First-principles data

Task: estimate the DFT-HSE06 result for Mn6CoPtNi4 [Amm2, orthorhombic].
Answer: electronic density of states near the Fermi level (within about 0.4 eV) 0.120 states/eV per atom, spin polarization P close to the Fermi level 88.56 % and max. atomic spin moment m_s 3.987 μB

Task: estimate the PET-MAD-S 1.6 (machine-learned potential) result for Cs2AgRhF6 [Fm-3m, cubic].
Answer: Hill shear modulus 14.88 GPa, E_VRH 40.82 GPa, C11 68.62 GPa, C12 45.06 GPa, C44 17.40 GPa and Poisson's ratio from the Hill-averaged bulk and shear moduli 0.371

Q: What does vdW-DF2 give for Zr3Si [Pmmn]?
A: The cell volume per atom is 21.3 Å³ per atom.

Q: What does sX-LDA give for β-HgS?
A: The cell volume per atom is 25.5 Å³ per atom.
Experiment gives it a volume of 25.05 Å³/atom (diffraction).

Q: What does rev-vdW-DF2 give for Zr2NbSe2Te4 [P3m1, trigonal]?
A: The formation energy from the elements is -0.88 eV atom⁻¹.

Task: estimate the SG4 result for Ca2Zr2N5 [P4/mmm, tetragonal].
Answer: formation energy from the elements -0.76 eV atom⁻¹

Q: What does DFT-PBEsol give for CaCu2O3 [Pmmn, orthorhombic] (+1.5% axial strain in the [100] direction)?
A: The cell volume per atom is 12.1 Å³ per atom.

Q: What does DFT-PBEsol give for TiCoPtAl [F-43m, cubic] (-2.4% axial strain in the [001] direction)?
A: The m_L (most magnetic element) is 0.034 μB, the strain energy is 0.902 meV atom⁻¹ and the stress along the uniaxial loading direction (positive for tension) is -0.973 GPa.

Q: What does DFT-r2SCAN give for Hf4ZrSnN8 [Amm2, orthorhombic] (-1.2% axial strain in the [010] direction)?
A: The cell volume per atom is 11.9 Å³ per atom.

Q: What does DFT-PBEsol give for TiNiPt2AlGa [Pmm2, orthorhombic] (0% unlike-species pairs, Pmm2 ordering)?
A: The formation energy from the elements is -0.68 eV atom⁻¹.

Q: What does DFT (LDA) give for Hf4TiMo [Amm2, orthorhombic] (external pressure of 4 GPa)?
A: The electronic density of states near the Fermi level (within about 0.2 eV) is 1.251 states/eV per atom.

Q: What does DFT-r2SCAN give for Ag2CuIn [P3m1, trigonal] (external pressure of 16 GPa)?
A: The a-axis length is 2.852 Å, the cell parameter along the c axis is 8.749 Å, the density ρ is 10.62 g cm⁻³, the average distance from each atom to its closest neighbor is 2.667 Å, the minimum distance from In to its nearest neighbors is 2.670 Å and the longest In–neighbour distance in the first coordination sphere is 2.887 Å.

Task: estimate the DFT-r2SCAN result for Y8ON [C2, monoclinic] (-1.5% (010) biaxial strain).
Answer: electronic density of states near the Fermi level (within about 0.2 eV) 1.252 states/eV per atom, strain energy 2.527 meV atom⁻¹ and ⟨σ_∥⟩ (tension positive) -0.920 GPa

Q: What does SOGGA give for TiAuF6 [Fm-3m, cubic]?
A: The formation energy from the elements is -2.28 eV atom⁻¹.

Task: estimate the r2SCAN+D4 result for C10Br8 [P21/c, monoclinic] (remark: doubtful: it relaxed to a cell whose proportions differ from the given one's by over 8%).
Answer: cell volume per atom 21.2 Å³ per atom
When C10Br8 (Pbcn) is measured, the volume is 20.44 Å³/atom (100 K, diffraction).

Q: What does MACE-MPA-0 (machine-learned potential) give for Ni2RuAl4 [R3m]?
A: The cell volume per atom is 13.8 Å³ per atom.

Q: What does DFT-HSE06 give for Ti5Al2CN2 [R-3m, rhombohedral]?
A: The electronic density of states near the Fermi level (within about 0.2 eV) is 0.332 states/eV per atom.

Task: estimate the DFT-PBEsol result for Au2HgSiS3Se [Cm, monoclinic] (remark: doubtful: the gap is so narrow that the bands may be inverted).
Answer: m_e* 0.29 mₑ

Q: What does HISS give for Au2Sn3Pb [Pn-3m, cubic] (remark: doubtful)?
A: The electronic density of states near the Fermi level (within about 0.4 eV) is 0.499 states/eV per atom.

Q: What does DFT-PBEsol give for AlB2-type MoB2?
A: The C13 is 245.1 GPa, the C33 is 415.1 GPa, the C44 is 164.9 GPa, the Poisson's ratio from the Hill-averaged bulk and shear moduli is 0.272, the polycrystalline longitudinal elastic wave velocity v_l is 8.548 km/s and the transverse sound velocity v_t of the polycrystalline aggregate is 4.782 km/s.

Q: What does DFT (LDA) give for Zn4S2SeTe [Pm, monoclinic] (-1.6% (001) biaxial strain)?
A: The m_e* is 0.13 mₑ.

Q: What does DFT-r2SCAN give for CaLa2PbO6 [R-3]?
A: The formation energy from the elements is -2.85 eV atom⁻¹.

Task: estimate the DFT-PBEsol result for Cs3AuGe4 [Pmmn] (-0.5% uniaxial strain along [010]).
Answer: cell volume per atom 35.2 Å³ per atom
When unstrained Cs3AuGe4 (Pmmn) is measured, the volume is 35.69 Å³/atom (diffraction).

Task: estimate the TASK result for Cd3PbS3Se [Amm2].
Answer: calculated energy band gap 2.05 eV

Task: estimate the PET-OMat-S (machine-learned potential) result for FeMnNi3 [Cmcm, orthorhombic].
Answer: compression modulus 152 GPa

Task: estimate the rev-vdW-DF2 result for InSbS [C2/m, monoclinic].
Answer: calculated E_g (direct) 0.926 eV

Q: What does DFT-PBEsol give for Co4Si [I4/m, tetragonal] (spin polarisation off)?
A: The cell volume per atom is 10.0 Å³ per atom.

Task: estimate the DFT (LDA) result for monoclinic NbTe2 [C2/m, monoclinic].
Answer: electronic density of states near the Fermi level (within about 0.2 eV) 0.448 states/eV per atom

Q: What does DFT-r2SCAN give for Mg4Zr4CuPd7 [Cm, monoclinic]?
A: The cell volume per atom is 17.7 Å³ per atom.

Task: estimate the rVV10 result for C13H10N4O5 [C2, monoclinic] (remark: doubtful).
Answer: m_e* 3.79 mₑ

Task: estimate the DFT (LDA) result for Rb2Sc2P2S [I4/mmm] (remark: doubtful: it includes the strain energy of another functional's geometry).
Answer: formation energy from the elements -1.05 eV atom⁻¹

Task: estimate the PET-OMat-S (machine-learned potential) result for Co2In [P63/mmc, hexagonal] (remark: without LO-TO splitting).
Answer: top zone-centre optical mode 255 cm-1